formula	symmetry	case	method	volume per atom [Å3/atom]	experiment
Cd3ZnSe4	I-42m	-	r2SCAN+rVV10	27	-
Ni4CuAl3	P4/mmm	-	DFT-r2SCAN	11	-
rhombohedral O6Ra4Zr	R-3c	-	DFT-r2SCAN	20	-
tetragonal AuGa4Ni	P4/mmm	-	DFT-r2SCAN	17	-
tetragonal AlFe5Si4	P4/mmm	-	DFT-r2SCAN	10	-
monoclinic BiLi5O5	C2/m	-	DFT-r2SCAN	11	BiLi5O5 (Cm): volume 10.52 Å³/atom (diffraction)
monoclinic HfI2S2	C2/m	-	r2SCAN+D4	32	-
monoclinic Fe2Ni5Zr2	C2/m	-	DFT-r2SCAN	13	-
tetragonal Br5CuRb2	P4/mmm	-	r2SCAN+rVV10	32	-
orthorhombic ordered CdSn0.5Si0.5N2	Pmn21	-	DFT-r2SCAN	14	-
Gd2H4S	R-3m	-	r2SCAN+rVV10	12	-
tetragonal CsFI2	P4/mmm	-	r2SCAN+rVV10	37	-
Hg2ZnTe3	Cc	-	r2SCAN+rVV10	32	-
TiMo	Cmmm	-	revTPSS	16	-
scheelite-type sodium rhenate(VII)	-	-	r2SCAN+rVV10	13	-
tetragonal AlCY	P4/nmm	no spin	rev-vdW-DF2	17	-